Simulation summary

According to GGA-PBE, YScInAlO6 (R3) has a volume of 12.1 Å³ per atom.

According to GGA-PBEsol, Ta2Nb2AsP3 (Pmm2) (+2.4% uniaxial strain along [100]) has a volume of 16.0 Å³ per atom.

According to GGA-PBE, Ruddlesden–Popper Li₂SrNb₂O₇ (I4/mmm) (uniaxially strained by +1.5% along [001]) has a volume of 12.2 Å³ per atom. As measured, unstrained Li2SrNb2O7 (I4/mmm) has a volume of 11.76 Å³/atom (diffraction).

At the GGA-PBE level, ScB2N3 (P3m1) shows a volume of 8.5 Å³ per atom.

At the GGA-PBEsol level, Al1 Ga2 N4 Y1 (Pm) ((001)-plane biaxial strain: +0.8%) shows a volume of 12.7 Å³ per atom.

According to GGA-PBEsol, double perovskite LiLa₂TaO₆ has a volume of 12.7 Å³ per atom.

At the PET-OMat-S (machine-learned potential) level, Ag2Cu3Al3 (C2/m) (at 2 GPa) shows a volume of 14.4 Å³ per atom.

According to PBE+D3(BJ), S5 Se1 Sn2 Ti1 (P3m1) (uniaxially strained by +0.75% along [0001]) has a volume of 21.7 Å³ per atom.

At the GGA-PBEsol level, Ba1 Li2 S2 (P3̄m1) shows a volume of 22.0 Å³ per atom.

According to PW91, Ruddlesden-Popper Ba₂ZrO₄ has a volume of 17.3 Å³ per atom. In experiments on Ba2ZrO4 (I4/mmm), the volume is 17.16 Å³/atom (diffraction).

At the GGA-PBE level, Co1 Mg1 O6 Zn4 (P3m1) (remark: not the ground state) shows a volume of 12.2 Å³ per atom.

At the GGA-PBEsol level, Ag1 In2 (P6/mmm) shows a volume of 22.4 Å³ per atom. In experiments on Ag1 In2 (I4/mcm), the volume is 22.17 Å³/atom (diffraction).